{"compound": "PtO2", "space_group": "Cmce", "method": "r2SCAN+rVV10", "volume per atom [Å^3/atom]": 11.9}
{"compound": "monoclinic gallium aluminum telluride Ga2AlTe3", "space_group": "#12", "method": "r2SCAN+rVV10", "volume per atom [Å^3/atom]": 30.8}
{"compound": "monoclinic Ba-Ca-Ni compound BaCaNi", "space_group": "#12", "method": "r2SCAN+rVV10", "volume per atom [Å^3/atom]": 34.3}
{"compound": "CaxSr1−xRh2Ge2 (x = 0.75)", "space_group": "#139", "system": "random alloy", "method": "DFT (r2SCAN)", "volume per atom [Å^3/atom]": 18.1}
{"compound": "Mg2Ge0.114Si0.886", "space_group": "#225", "system": "random alloy", "method": "DFT (r2SCAN)", "volume per atom [Å^3/atom]": 21.2}
{"compound": "BaxCa1−xZn2Si2 (x = 0.75)", "space_group": "#139", "system": "random alloy", "method": "DFT (r2SCAN)", "volume per atom [Å^3/atom]": 19.8}
{"compound": "paramontroseite VO2", "space_group": "#62", "measured": "volume 11.21 Å³/atom (diffraction)", "method": "r2SCAN+U", "volume per atom [Å^3/atom]": 10.7}
{"compound": "monoclinic Tb-Er-Tm compound Tb2ErTm3", "space_group": "#15", "method": "DFT (r2SCAN)", "volume per atom [Å^3/atom]": 31.1}